Calculated properties

At the PBEsol level, MoGeSi (I4mm) (+1% biaxial strain in the (001) plane) shows an average volume per atom of 14.6 A^3/atom. According to PBE+D3(BJ), zincblende GaN (F-43m) has an average volume per atom of 11.5 A^3/atom. As measured, GaN (P63mc) has a volume of 11.52 Å³/atom (diffraction). According to MACE-MPA-0 (machine-learned potential), CuBa2O2Br (R-3m) has an average volume per atom of 27.2 A^3/atom. Experiment gives it a volume of 25.94 Å³/atom (diffraction). At the PBE+U level, Pd3Mn4YO12 (Im-3) shows an average volume per atom of 10.7 A^3/atom. At the GFN1-xTB (tight binding) level, ordered Ga0.5Al0.5As (P3m1) (-2.4% biaxial strain in the (0001) plane) shows an average volume per atom of 22.0 A^3/atom. According to PBE, Ni3LaB (Imma) has an average volume per atom of 14.5 A^3/atom. According to PBE+D3(BJ), PbSnSb2 (R3m) has an average volume per atom of 40.0 A^3/atom. According to PET-OMAD-S+D3(BJ) (machine-learned potential), HfF2Br2 (Cmmm) has an average volume per atom of 27.0 A^3/atom. At the rev-vdW-DF2 level, ordered MoSe0.5Te1.5 (P-6m2) shows an average volume per atom of 24.1 A^3/atom. According to PBEsol, ThNi2Si2 (I4/mmm) has an average volume per atom of 15.5 A^3/atom. In the lab, ThNi2Si2 (I4/mmm) shows a volume of 15.87 Å³/atom (diffraction). According to PET-OMAD-S (machine-learned potential), tetragonal MoB (-3.6% biaxial strain in the (110) plane) has an average volume per atom of 9.6 A^3/atom. Measurements on unstrained MoB (I41/amd) find a volume of 10.23 Å³/atom (diffraction). According to PBEsol, LiSrGaP2 (I-4m2) (+2% uniaxial strain along [110]) has an average volume per atom of 19.4 A^3/atom.